Computed values

compound, symmetry, functional, result, expt.
TiFe intermetallic, Pm-3m, "r2SCAN, harmonic", "minimum optical phonon frequency at q = 0 (r2SCAN, imaginary given as negative) 259 cm^-1; highest Γ-point phonon frequency without LO-TO splitting (r2SCAN) 259 cm^-1; r2SCAN minimum phonon frequency ω_min over cell-doubling modes (< 0 if imaginary) 167 cm^-1; wavenumber of the largest imaginary mode at the r²SCAN level (written as negative, 0 if absent) 0 cm^-1; r²SCAN maximum phonon frequency ω_max 401 cm^-1; mean vibrational frequency from the r²SCAN functional 249 cm^-1", -
BaTi(BO3)2, P-31c, "r2SCAN+rVV10, harmonic", "minimum optical phonon frequency at q = 0 (r2SCAN, imaginary given as negative) 53 cm^-1; highest Γ-point phonon frequency without LO-TO splitting (r2SCAN) 1240 cm^-1; r2SCAN minimum phonon frequency ω_min over cell-doubling modes (< 0 if imaginary) -8 cm^-1; r²SCAN maximum phonon frequency ω_max 1419 cm^-1", -
BeCN2, Cmc21, "r2SCAN, harmonic", "minimum optical phonon frequency at q = 0 (r2SCAN, imaginary given as negative) 273 cm^-1; highest Γ-point phonon frequency without LO-TO splitting (r2SCAN) 1487 cm^-1; r2SCAN minimum phonon frequency ω_min over cell-doubling modes (< 0 if imaginary) 64 cm^-1; wavenumber of the largest imaginary mode at the r²SCAN level (written as negative, 0 if absent) 0 cm^-1; r²SCAN maximum phonon frequency ω_max 1630 cm^-1; mean vibrational frequency from the r²SCAN functional 769 cm^-1", -
SiO2, C2/m, "r2SCAN, harmonic", "minimum optical phonon frequency at q = 0 (r2SCAN, imaginary given as negative) 207 cm^-1; highest Γ-point phonon frequency without LO-TO splitting (r2SCAN) 990 cm^-1; r2SCAN minimum phonon frequency ω_min over cell-doubling modes (< 0 if imaginary) 114 cm^-1; wavenumber of the largest imaginary mode at the r²SCAN level (written as negative, 0 if absent) 0 cm^-1; r²SCAN maximum phonon frequency ω_max 1036 cm^-1; mean vibrational frequency from the r²SCAN functional 583 cm^-1", SiO2 (P42/mnm): highest zone-centre phonon 966.2 cm⁻¹ (Raman)
RbRa4B3N6, Im-3m, "r2SCAN, harmonic", "minimum optical phonon frequency at q = 0 (r2SCAN, imaginary given as negative) 19 cm^-1; highest Γ-point phonon frequency without LO-TO splitting (r2SCAN) 1654 cm^-1; r2SCAN minimum phonon frequency ω_min over cell-doubling modes (< 0 if imaginary) -21 cm^-1; wavenumber of the largest imaginary mode at the r²SCAN level (written as negative, 0 if absent) -21 cm^-1; r²SCAN maximum phonon frequency ω_max 1703 cm^-1", -
C21N, P-1, "r2SCAN+rVV10, harmonic", "minimum optical phonon frequency at q = 0 (r2SCAN, imaginary given as negative) 104 cm^-1; highest Γ-point phonon frequency without LO-TO splitting (r2SCAN) 1647 cm^-1; r2SCAN minimum phonon frequency ω_min over cell-doubling modes (< 0 if imaginary) 32 cm^-1; wavenumber of the largest imaginary mode at the r²SCAN level (written as negative, 0 if absent) 0 cm^-1; r²SCAN maximum phonon frequency ω_max 1652 cm^-1; mean vibrational frequency from the r²SCAN functional 929 cm^-1", -
nickel aluminum silicide (Ni12Al11Si), P3, "r2SCAN, harmonic", "minimum optical phonon frequency at q = 0 (r2SCAN, imaginary given as negative) 141 cm^-1; highest Γ-point phonon frequency without LO-TO splitting (r2SCAN) 416 cm^-1; r2SCAN minimum phonon frequency ω_min over cell-doubling modes (< 0 if imaginary) 81 cm^-1; wavenumber of the largest imaginary mode at the r²SCAN level (written as negative, 0 if absent) 0 cm^-1; r²SCAN maximum phonon frequency ω_max 417 cm^-1; mean vibrational frequency from the r²SCAN functional 257 cm^-1", -
strontium carbide (SrC2), P2/c, "r2SCAN, harmonic", "minimum optical phonon frequency at q = 0 (r2SCAN, imaginary given as negative) 28 cm^-1; highest Γ-point phonon frequency without LO-TO splitting (r2SCAN) 1936 cm^-1; r2SCAN minimum phonon frequency ω_min over cell-doubling modes (< 0 if imaginary) 13 cm^-1; wavenumber of the largest imaginary mode at the r²SCAN level (written as negative, 0 if absent) 0 cm^-1; r²SCAN maximum phonon frequency ω_max 1990 cm^-1; mean vibrational frequency from the r²SCAN functional 462 cm^-1", SrC2 (I4/mmm): highest zone-centre phonon 1850 cm⁻¹ (powder)
zirconia (ZrO2), P-62m, "r2SCAN, harmonic", "minimum optical phonon frequency at q = 0 (r2SCAN, imaginary given as negative) 109 cm^-1; highest Γ-point phonon frequency without LO-TO splitting (r2SCAN) 731 cm^-1; r2SCAN minimum phonon frequency ω_min over cell-doubling modes (< 0 if imaginary) 106 cm^-1; wavenumber of the largest imaginary mode at the r²SCAN level (written as negative, 0 if absent) -35 cm^-1; r²SCAN maximum phonon frequency ω_max 741 cm^-1", "ZrO2 (monoclinic, P21/c): highest zone-centre phonon 753 cm⁻¹ (powder, Raman spectroscopy)"
AlVO4-type AlPO4, P-1, "r2SCAN, harmonic", "minimum optical phonon frequency at q = 0 (r2SCAN, imaginary given as negative) 113 cm^-1; highest Γ-point phonon frequency without LO-TO splitting (r2SCAN) 1281 cm^-1; r2SCAN minimum phonon frequency ω_min over cell-doubling modes (< 0 if imaginary) 81 cm^-1; wavenumber of the largest imaginary mode at the r²SCAN level (written as negative, 0 if absent) 0 cm^-1; r²SCAN maximum phonon frequency ω_max 1337 cm^-1; mean vibrational frequency from the r²SCAN functional 556 cm^-1", -
MgCN2, R-3m, "r2SCAN, harmonic", "minimum optical phonon frequency at q = 0 (r2SCAN, imaginary given as negative) 260 cm^-1; highest Γ-point phonon frequency without LO-TO splitting (r2SCAN) 2140 cm^-1; r2SCAN minimum phonon frequency ω_min over cell-doubling modes (< 0 if imaginary) 38 cm^-1; wavenumber of the largest imaginary mode at the r²SCAN level (written as negative, 0 if absent) 0 cm^-1; r²SCAN maximum phonon frequency ω_max 2286 cm^-1; mean vibrational frequency from the r²SCAN functional 598 cm^-1", -
lithium scandium gallium hydride (LiSc3Ga2H4), P4/mmm, "r2SCAN, harmonic", "minimum optical phonon frequency at q = 0 (r2SCAN, imaginary given as negative) 107 cm^-1; highest Γ-point phonon frequency without LO-TO splitting (r2SCAN) 1241 cm^-1; r2SCAN minimum phonon frequency ω_min over cell-doubling modes (< 0 if imaginary) -32 cm^-1; wavenumber of the largest imaginary mode at the r²SCAN level (written as negative, 0 if absent) -32 cm^-1; r²SCAN maximum phonon frequency ω_max 1293 cm^-1", -